First-principles data

PBEsol predicts that α-Ga2O3 [R-3c, No. 167] has an E_f of -1.96 eV atom⁻¹. In experiments on Ga2O3 (β, C2/m), the formation enthalpy is -260.3 kcal/mol (298 K). SevenNet-l3i5 (machine-learned potential) predicts that PbSi2N4 [Cc, No. 9] has an E_f of -0.14 eV atom⁻¹. PBE+D4 gives MgCd2Zn3O6 [C2, No. 5] (remark: doubtful: it includes the strain energy of another functional's geometry) an E_f of -1.48 eV atom⁻¹. WC predicts that ScIn2GaO6 [R3, No. 146] has an E_f of -2.18 eV atom⁻¹. PBE gives SrHfZn2 [P4/mmm, No. 123] an E_f of -0.09 eV atom⁻¹. MACE-MPA-0 (machine-learned potential) gives Ta5NbO9Se3 [P31m] (remark: doubtful: it includes the strain energy of another functional's geometry) an E_f of -1.91 eV atom⁻¹. PBEsol gives Hf6Al2CN [C2/m, No. 12] an E_f of -0.85 eV atom⁻¹. r2SCAN+SOC gives Na3Ba2SrP3 [Amm2] an E_f of -0.98 eV atom⁻¹. PBE gives B2 RuAl [Pm-3m] an E_f of -0.64 eV atom⁻¹. In experiments on RuAl (Pm-3m), the formation enthalpy is -109 kJ/mol, or -0.5649 eV/atom (calorimetry). PBEsol gives Sb4SeSTe4 [Pm, No. 6] (remark: doubtful: it includes the strain energy of another functional's geometry) an E_f of -0.12 eV atom⁻¹. PBEsol gives La2Sb [I4/mmm] (remark: doubtful: it includes the strain energy of another functional's geometry) an E_f of -0.91 eV atom⁻¹. In the lab, La2Sb (I4/mmm) shows a formation enthalpy of -293.8 kJ/mol (300 K, direct-reaction isoperibol calorimetry). PBE gives TiWSi4 [F222] (remark: doubtful: it includes the strain energy of another functional's geometry) an E_f of -0.41 eV atom⁻¹. r²SCAN predicts that In2GaAlAs4 [Cm, No. 8] (remark: doubtful: it includes the strain energy of another functional's geometry) has an E_f of -0.45 eV atom⁻¹. PBEsol gives Pb4Hf2ZrSnO12 [Amm2] an E_f of -2.28 eV atom⁻¹. PBEsol gives Pt2NiCuAl5 [P3m1] an E_f of -0.48 eV atom⁻¹. PET-MAD-S 1.6 (machine-learned potential) gives Ta2TiVSi8 [Cm, No. 8] an E_f of -0.38 eV atom⁻¹.